crystal; symmetry; system; experimental value; functional; theoretical electronic band gap [eV]
Sn3GeS4; Cm; -; Ge0.25Sn0.75S (Pnma): band gap = 1.27 eV (nanostructure, diffuse reflectance); HSE06@PBE; 1.03
fluorite hafnium oxide; -; P = 3 GPa; HfO2 (monoclinic, P21/c) at ambient pressure: band gap = 6.0 eV (approximate); MS2; 4.03
AlGa2InO6; #164; ε_biax = -1% in the (0001) plane; -; PBEsol+D3; 2.19
Mg3Zn3SSe5; P3m1; on the lattice of Cd3Zn3SSe5; -; HSE; 2.73
rutile germanium dioxide; #136; -; band gap = 4.6 eV (rutile, single crystal, spectroscopic ellipsometry); HSEsol; 3.21
HfS4Se2Sn2; -; 2D form, biaxial strain ε_∥ = -2.4%; -; GGA-PBEsol; 0.50
Ba2FeO6Ti; #123; -; -; HSE; 0.00
Ge3Na; #221; -; -; GGA-PBE; 0.00
CsPbI3; I4/mcm; +2.4% uniaxial strain along [100]; -; HSE06@PBE; 1.85
Hg2PbS2Se; #156; -; -; HSE; 0.72
AlGa2InSb4; #1; -; -; LAK; 0.50
titanium monosilicide (TiSi); #194; -; TiSi (Pnma): band gap = 0 eV (metallic, no gap); GGA-PBE; 0.00